{"compound": "TaCoGe", "space_group": "P4/nmm", "method": "DFT-HSE06", "theoretical band gap [eV]": 0.00}
{"compound": "monoclinic Rb₄RuO₄", "space_group": "C2/m", "method": "DFT-r2SCAN", "formation energy [eV per atom]": -1.36}
{"compound": "tetragonal Ba₂Zn₂AsSbF₂", "space_group": "P4mm", "method": "PET-MAD-S 1.6 (machine-learned potential)", "formation energy [eV per atom]": -2.09}
{"compound": "monoclinic ordered Mg₀.₅Cd₀.₅S", "space_group": "Cm", "method": "r²SCAN0", "theoretical band gap [eV]": 4.14}
{"compound": "tetragonal Sc₃RuAg₂", "space_group": "P4/mmm", "method": "LAK", "formation energy [eV per atom]": -0.37}
{"compound": "LiCdSb", "space_group": "P63mc", "method": "DFT-PBEsol", "volume [Å³ per atom]": 23.5}
{"compound": "TiRu2Si", "space_group": "Fm-3m", "method": "DFT-r2SCAN", "lattice constant a [Å]": 5.967, "density [g/cm³]": 8.693, "mean distance to the nearest neighbour [Å]": 2.584, "lab value": "a = 5.96 Å (L2_1, powder, XRD Rietveld refinement)"}
{"compound": "monoclinic Ca₂ZnCd₃Ga₂Al₂", "space_group": "C2", "system": "+1.5% shear strain between [001] and [010]", "method": "SevenNet-0 (machine-learned potential)", "energy relative to the unstrained cell [meV/atom]": 0.181, "shear stress [GPa]": 0.176}
{"compound": "InGa6N4Sb3", "space_group": "Cm", "method": "DFT-r2SCAN", "density [g/cm³]": 6.205, "mean distance to the nearest neighbour [Å]": 2.128, "lattice constant a [Å]": 13.97, "lattice constant b [Å]": 3.257, "lattice constant c [Å]": 11.23, "β of the conventional cell [°]": 92.16}
{"compound": "trigonal Sn₂GePb₉", "space_group": "P3m1", "method": "DFT-HSE06", "density of states within about 0.4 eV of the Fermi level [states/eV per atom]": 0.257, "shear modulus (Hill average) [GPa]": 13.71, "Young's modulus (Hill average) [GPa]": 36.10, "elastic constant C11 [GPa]": 51.50, "elastic constant C12 [GPa]": 22.66, "elastic constant C13 [GPa]": 22.42}
{"compound": "CsCl-type CsBr", "space_group": "Pm-3m", "method": "PET-OMAD-S (machine-learned potential)", "volume [Å³ per atom]": 38.1}
{"compound": "tetragonal ordered Sn₀.₅Ge₀.₅Se₂", "space_group": "P4̄2c", "method": "PBEsol0", "theoretical band gap [eV]": 1.77}
{"compound": "3R-NbS2", "space_group": "R3m", "system": "-0.5% biaxial strain in the (0001) plane", "method": "rVV10", "volume [Å³ per atom]": 19.9}
{"compound": "SrMnGe", "space_group": "P4/nmm", "system": "-2% uniaxial strain along [001]", "method": "WC", "density of states within about 0.2 eV of the Fermi level [states/eV per atom]": 0.690, "spin polarisation near the Fermi level [%]": -29.86, "largest spin moment on one atom [μB]": 2.204, "lab value": "unstrained SrMnGe (P4/nmm): ordered moment = 3.29 μB (for Mn, at a low temperature, by neutron diffraction)"}
{"compound": "monoclinic yttrium niobate", "space_group": "P2₁/c", "method": "SevenNet-0 (machine-learned potential)", "formation energy [eV per atom]": -3.04}
{"compound": "orthorhombic CsBi₂F₇", "space_group": "Cmmm", "system": "-0.75% uniaxial strain along [001]", "method": "SOGGA", "volume [Å³ per atom]": 19.3}